[PET-OMAD-S (machine-learned potential)] tetragonal titania (TiO2) (P4_2/mnm), same cell size and shape as VO2 (remark: without LO-TO splitting): top optical phonon = 884 cm-1; vs observed: unstrained TiO2 (rutile, P42/mnm): highest zone-centre phonon 826 cm⁻¹ (Raman-active B2g mode)
[LDA] tetragonal YInN2 (P4/mmm) (remark: without LO-TO splitting): top optical phonon = 471 cm-1
[MACE-MPA-0 (machine-learned potential)] hexagonal Al4AsPTe3 (P-6m2) (remark: without LO-TO splitting): top optical phonon = 350 cm-1
[r2SCAN+D4] 4H-ZnS (P63mc), +4.5% shear strain between [11-20] and [1-100] (remark: without LO-TO splitting): top optical phonon = 345 cm-1; vs observed: unstrained ZnS (F-43m): highest zone-centre phonon 277.5 cm⁻¹ (16 K, Raman scattering)
[GGA-PBEsol] InGaSe2, sheet, strained +1.5% along both in-plane axes (remark: without LO-TO splitting): top optical phonon = 266 cm-1
[PBE+D3(BJ)] orthorhombic SrPbAsBr (Pmm2) (remark: without LO-TO splitting): top optical phonon = 180 cm-1
[MEAM (force field)] titanium mononitride (TiN), (001) biaxial strain, ε = -4.5% (remark: without LO-TO splitting): top optical phonon = 599 cm-1
[GGA-PBEsol] monoclinic CSi3O8 (C2) (remark: without LO-TO splitting): top optical phonon = 1175 cm-1
[GGA-PBE] cubic strontium titanium oxide, (001) biaxial strain, ε = +1.6% (remark: without LO-TO splitting): top optical phonon = 508 cm-1; vs observed: unstrained SrTiO3 (cubic perovskite, Pm-3m): highest zone-centre phonon 546 cm⁻¹ (earlier experimental reports)
[MACE-MPA-0 (machine-learned potential)] hexagonal ThHg2 (P6_3/mmc), (10-10) biaxial strain, ε = -3.6% (remark: without LO-TO splitting): top optical phonon = 137 cm-1
[PET-MAD-S 1.6 (machine-learned potential)] monoclinic HfGe3Si2N8 (C2) (remark: without LO-TO splitting): top optical phonon = 934 cm-1
[PET-OMAD-S (machine-learned potential)] KYCu10 (P6/mmm) (remark: without LO-TO splitting): top optical phonon = 281 cm-1
[rigid-ion Morse (force field)] orthorhombic zirconium orthogermanate (ZrGeO4) (P2_12_12) (remark: without LO-TO splitting): top optical phonon = 922 cm-1; vs observed: ZrGeO4 (I41/a): highest zone-centre phonon 802 cm⁻¹ (powder, Raman spectroscopy)
[Tersoff (force field)] orthorhombic Ge5Si (Imm2) (remark: without LO-TO splitting): top optical phonon = 427 cm-1
[GGA-PBE] tetragonal LuAlN2 (I4_1/amd) (remark: without LO-TO splitting): top optical phonon = 629 cm-1
[PET-OMat-S (machine-learned potential)] orthorhombic TiMoGeSi3 (Amm2) (remark: without LO-TO splitting): top optical phonon = 340 cm-1